Measurements on unstrained BeS (F-43m) find a band gap of 5.5 eV. HSE06 predicts that BeS [P4_2/mnm] (+1% [001] uniaxial strain) has a computed band gap E_g of 4.36 eV.
HSE06 gives MnTiTe4 [P-3m1] (under an applied pressure of 2 GPa) a computed band gap E_g of 0.00 eV.
PBEsol predicts that Pb2GeSeTe2 [Imm2] has a computed band gap E_g of 0.34 eV.
As measured, AgAlTe2 (chalcopyrite, I-42d) has a band gap of 2.27 eV (300 K). LDA predicts that AgAlTe2 [P42/m] has a computed band gap E_g of 2.09 eV.
HSEsol gives InAlAsBi [Pmmn] a computed band gap E_g of 0.00 eV.
HSE06 predicts that NiNb5 [Cmmm] (under an applied pressure of 20 GPa) has a computed band gap E_g of 0.00 eV.
GW (G₀W₀@r²SCAN) gives Nb2LiNaO4 [P-6m2] (2:2 superlattice) a computed band gap E_g of 2.37 eV.
As measured, BN (P-6m2) at ambient pressure has an optical gap of 6.04 eV (deep-UV cryogenic micro-photoluminescence of the exciton). TASK predicts that BN [P-6m2] (at 1.5 GPa) has a computed band gap E_g of 5.84 eV.
HSE06 predicts that RbNbO3 [R3m] has a computed band gap E_g of 4.00 eV.
ωB97X predicts that Hg2SeTe [Pmm2] (constrained to the Cd2SeTe lattice) (remark: doubtful: the run may have ended in a false, metastable or unconverged electronic or spin state) has a computed band gap E_g of 1.41 eV.
HSE06 gives Al3CuNiCo [Amm2] a computed band gap E_g of 0.00 eV.
HSE06 predicts that Mo4W2TaTi [P4/mmm] has a computed band gap E_g of 0.00 eV.
PBEsol gives Zr2SSeTe2 [P3m1] a computed band gap E_g of 0.00 eV.
r2SCAN predicts that KNaS [P4/nmm] has a computed band gap E_g of 2.36 eV.
MS-B86bl predicts that Mo2CGe [R3m] has a computed band gap E_g of 0.00 eV.
LDA predicts that ZnHgCd2Te4 [Amm2] (remark: doubtful: the gap is so narrow that the bands may be crossed or inverted) has a computed band gap E_g of 0.08 eV.
TM gives Nb2TaMg3N6 [C2/m] a computed band gap E_g of 0.00 eV.
As measured, unstrained GeS2 (amorphous) has an optical gap of 3.07 eV (298 K, Tauc gap). PBEsol+SOC gives GeS2 [P3_121] ((0001) plane strained biaxially by +0.75%) a computed band gap E_g of 1.91 eV.
vdW-DF-cx gives BaMgAu2Zn2 [C2/m] a computed band gap E_g of 0.00 eV.
WC gives InTeS [Cmcm] a computed band gap E_g of 0.00 eV.
DD-PBE0 predicts that CuLi4NCl2 [Immm] has a computed band gap E_g of 3.27 eV.
PBEsol+D3(BJ) predicts that Al2Ga3PAs4 [R3m] (-2.4% [11-20] uniaxial strain) has a computed band gap E_g of 0.93 eV.
In experiments on unstrained CuSbS2 (Pnma), the band gap is 1.5 eV. PBEsol predicts that chalcostibite CuSbS2 [Pnma] ((001) plane strained biaxially by -1.6%) has a computed band gap E_g of 0.67 eV.
LDA predicts that ScTaO4 [P21/c] has a computed band gap E_g of 2.55 eV.